Computed values

Within MACE-MPA-0 (machine-learned potential), Ge5SSe2Te2 (space group Cm) is found to have a bulk modulus of 29 GPa.
Within DFT (r2SCAN), the (010) facet of NbTaC2 (space group C2/m) (4.7 Å film) is found to have a surface energy of 3.5 J/m².
The (110) facet of Li2ClF (space group P4/mmm) (4.8 Å film) was studied in r2SCAN+D3(BJ) (remark: doubtful: it includes the strain energy of another functional's geometry), where its surface energy equals 0.1 J/m².
In6As2PSb3 (space group P31m) was studied in DFT (PBE), where its bulk modulus equals 42 GPa.
Zr5Te4 (space group I4/m) was studied in DFT (r2SCAN), where its volume equals 25 Å³ per atom. Experiment gives it a volume of 24.74 Å³/atom (293 K, diffraction).
Within DFT (PBEsol), v_N^{0} (site 2 of 2) in Ta6CN2 (space group P312) (27-atom cell) is found to have a density of states within about 0.4 eV of the Fermi level of 0.383 states/eV per atom.
V_C^{0} in Ti2CN (space group P-1) (32-atom cell, from the pure elements) was studied in DFT (r2SCAN) (remark: doubtful: it includes the strain energy of another functional's geometry), where its formation energy equals 1.0 eV.
The (010) facet of Al2In2N3As (space group Cm) (7.0 Å film) was studied in DFT (PBEsol), where its ionization potential equals 5.2 eV.
Within DFT (PBE), the (001) surface of rock-salt CsCl (space group Fm-3m) (6.9 Å film) is found to have an ionization potential of 5.8 eV. As measured, CsCl (Pm-3m) has an ionisation energy of 7.71 eV (photoelectric threshold).
HfSeTe (space group P-3m1) was studied in DFT (LDA), where its density of states within about 0.2 eV of the Fermi level equals 0.233 states/eV per atom.
Ga_Si (site 2 of 4) in GeSi4C5 (space group P3m1) (1 in 16) was studied in DFT (PBE), where its computed widest gap near the Fermi level equals 1.390 eV and its computed gap between filled and empty levels equals 0.000 eV.
Within MACE-MPA-0+D3(BJ) (machine-learned potential), Mg2SnSiO6 (space group R3) is found to have a volume of 10 Å³ per atom.
The (10-10) facet of Zr2CN (space group R-3m) (5.7 Å film) was studied in DFT (LDA) (remark: doubtful: it includes the strain energy of another functional's geometry), where its surface energy equals 3.5 J/m².
The (11-20) surface of CuPt-ordered InGaP2 (space group R3m) (6.0 Å film) was studied in HSE06@PBE, where its ionization potential equals 5.7 eV.
Within DFT (PBEsol), the (110) facet of sphalerite-type cadmium selenide (6.6 Å film) is found to have an electron affinity of 4.2 eV. In experiments on CdSe (wurtzite, P63mc), the electron affinity is 4.95 eV (300 K).
Within DFT (PBE), the (110) facet of α-copper indium diselenide (4.1 Å film) is found to have an ionization potential of 5.3 eV. Measurements on CuInSe2 (I-42d) find an ionisation energy of 5.65 eV (single crystal, (011) face, photoelectron spectroscopy).